Ag2ZnCl4 (space group C2) was studied in HSE06 hybrid DFT, where its calculated bandgap equals 3.74 eV. Nb2Co2GeSi (space group Pmc21) (under 16 GPa pressure) was studied in DFT (PBEsol), where its density of states N(E) averaged over approximately EF ± 0.4 eV equals 0.517 states/eV per atom. Within DFT (PBEsol), Zr2N2Te (space group Immm) (remark: doubtful: the gap is so narrow that the bands may be inverted) is found to have a hole eff. mass (directional harmonic avg.) of 0.660 mₑ. Within PET-OMAD-S (machine-learned potential), Li2HgSiSe4 (space group Pmn21) (remark: without LO-TO splitting) is found to have a highest-frequency Γ mode without LO–TO splitting of 436 cm-1. C10H12N2 (space group P-1) was studied in HSE06+D3(BJ), where its calculated Eg^dir equals 4.075 eV. Within DFT (PBEsol), MnCu2Pt2Pd4 (space group Imm2) is found to have a calculated density of 13.29 g/cm^3, a mean NN distance of 2.633 Å, an a-axis lattice constant of 3.832 Å, a b-axis lattice constant of 8.093 Å, a unit-cell parameter c of 8.045 Å and an average Mn-site bond length (12 nearest neighbors) of 2.671 Å. A sheet of WMoS3Se (-2% uniaxial strain in its plane, at right angles to a shortest lattice vector) was studied in r2SCAN meta-GGA, where its electron band mass equals 0.42 mₑ. Within HSE06+D3(BJ), C2Cl16Si6 (space group P-1) is found to have a lowest optical phonon frequency at Γ (imaginary shown as negative) of 27.71 cm-1. AgSb2Se4 (space group R-3m) was studied in r2SCAN+D3(BJ), where its calculated density equals 6.427 g/cm^3, its mean NN distance equals 2.778 Å, its a-axis lattice constant equals 3.972 Å, its unit-cell parameter c equals 37.85 Å and its average distance from the Se site to the atoms in its nearest-neighbour shell equals 2.818 Å. Within DFT (PBEsol), magnesium dicarbide (MgC2) (space group P42/mnm) (+3% biaxial (100) strain at constant perpendicular cell length) is found to have a calculated Eg^dir of 2.900 eV. Ta6AgAu (space group Pm-3) was studied in HSE06 hybrid DFT (remark: doubtful: it includes the strain energy of another functional's geometry), where its E_f equals 0.12 eV/atom. As measured, C5H8NO3PS (P21/c) has a volume of 10.40 Å³/atom (200 K, diffraction). Within r2SCAN+D3(BJ), C5H8NO3PS (space group P21/c) is found to have a cell volume per atom of 10.0 Å³ per atom. Within PET-OMat-S (machine-learned potential), Pt2B (space group Pnnm) (under 4 GPa pressure) is found to have a cell volume per atom of 13.1 Å³ per atom. Within optB86b-vdW, NiWSb2 (space group P63/mmc) (remark: doubtful: it includes the strain energy of another functional's geometry) is found to have an E_f of 0.22 eV/atom. B2NAs (space group Cm) was studied in GFN1-xTB (tight binding), where its density of states N(E) averaged over approximately EF ± 0.4 eV equals 0.188 states/eV per atom. Experimentally, IrSn (P63/mmc) has a volume of 19.05 Å³/atom (diffraction). Within DFT (PBEsol), NiAs-type IrSn (space group P63/mmc) is found to have a cell volume per atom of 19.1 Å³ per atom.